SrIn3 [No. 194] by r2SCAN → V/N 29 Å^3/atom
copper(II) tetrachloroaluminate [No. 14] by r2SCAN+rVV10 → V/N 25 Å^3/atom; vs measured: volume 27.25 Å³/atom (diffraction)
TaI4Br [No. 79] by r2SCAN+D4 → V/N 42 Å^3/atom
CsScCrF6 [I-4m2] by r2SCAN+U → V/N 17 Å^3/atom
Ga3MoO6 [No. 11] by r2SCAN+U → V/N 11 Å^3/atom
InTeF7 [No. 2] by r2SCAN+rVV10 → V/N 15 Å^3/atom
Ca4Zr3Ta2F30 [C2/m] by PBE0 → V/N 20 Å^3/atom
SrHfCl6 [Fddd] by PBE → V/N 35 Å^3/atom
KCuF4 [Pbcm] by r2SCAN+rVV10 → V/N 13 Å^3/atom
K2PtSbAs [Amm2], no spin by r2SCAN → V/N 31 Å^3/atom
Ra2AcSbO6 [No. 146] by r2SCANh → V/N 18 Å^3/atom
Ti5Se4 [No. 87] by PBE → V/N 18 Å^3/atom